Sr$_{7}$Cu$_{16}$CoO$_{24}$ in #1 by r2SCAN+U => volume 13 A^3/atom
rocksalt HfN, silver dissolved at low concentration by r2SCAN => solution energy of Ag 3.16 eV, E$_{sol}$(Ag) at the solubility limit 3.16 eV, change in crystal volume on incorporating a single silver impurity 3.6 Å^3
TiNb2B4 in Immm by r2SCAN => ΔE$_{f}$ -1.0 eV per atom
MgVO$_{3}$ in #63 by r2SCAN+U => ΔE$_{f}$ -2.7 eV per atom
ZrRh2Au in P4/mmm by r2SCAN => surface energy of the most stable facet and termination 1.38 J/m², Φ (lowest-energy face, lowest-energy termination) 4.84 eV
1T-VSe$_{2}$ in #164 by r2SCAN+rVV10 => mass density 5.61 g cm⁻³, formation energy with respect to competing phases 12 meV atom⁻¹, E$_{coh}$ 4.28 eV per atom, DOS at E$_{F}$ 0.46 per eV per atom
ZnTeO$_{4}$ in #13 by r2SCAN => mass density 6.39 g cm⁻³, formation energy with respect to competing phases -24 meV atom⁻¹, E$_{coh}$ 3.76 eV per atom
guanajuatite (Bi$_{2}$Se$_{3}$) by r2SCAN+D4 => compression modulus 28 GPa; vs measured: Bi2Se3 (R-3m): bulk modulus = 32.9 GPa (powder, equation-of-state fit)